formula, space group, case, measured, functional, remark, result
ordered CdSe0.5Te0.5, "R3m, #160", "Sb on the Te site, under -1.2% of biaxial strain in the (0001) plane ({111} on the underlying cubic axes), 1 in 7", -, r2SCAN+D4, -, substitution energy E_sub 1.81 eV
TiSn2Se6, -, "I substituting for Se (next to 3 Sn) in a sheet, 1 in 18", -, PBE, doubtful, vacuum work function 5.51 eV
HfNbO4, P-4m2, "neutral Li interstitial, 24-atom cell, from the pure elements", -, r2SCAN+rVV10, doubtful: it includes the strain energy of another functional's geometry, formation energy E_f 0.69 eV
AlB2-type ScB2(11-20) surface, "P6/mmm, #191", 6.3 Å film, "work function 5 eV (single crystal, (11-20) face, synchrotron X-ray photoemission)", PBE, -, vacuum work function 3.80 eV
ordered Sc0.5Al0.25In0.25N, "Cm, #8", -, -, PBEsol, -, mean atomic volume 10.8 Å3/atom
LiGaC, "F-43m, #216", -, -, rev-vdW-DF2, -, mean atomic volume 10.3 Å3/atom
GeC7, P-43m, "neutral H interstitial, 64-atom cell", -, LDA, -, total spin magnetic moment of the cell 1 μB; maximum local spin moment 0.328 μB
Bi2Sb2SeTe5, -, "neutral Te-on-Bi antisite (next to 1 Se and 5 Te) in a sheet, 20-atom cell", -, PBEsol, doubtful, total spin magnetic moment of the cell 0.101 μB; maximum local spin moment 0.024 μB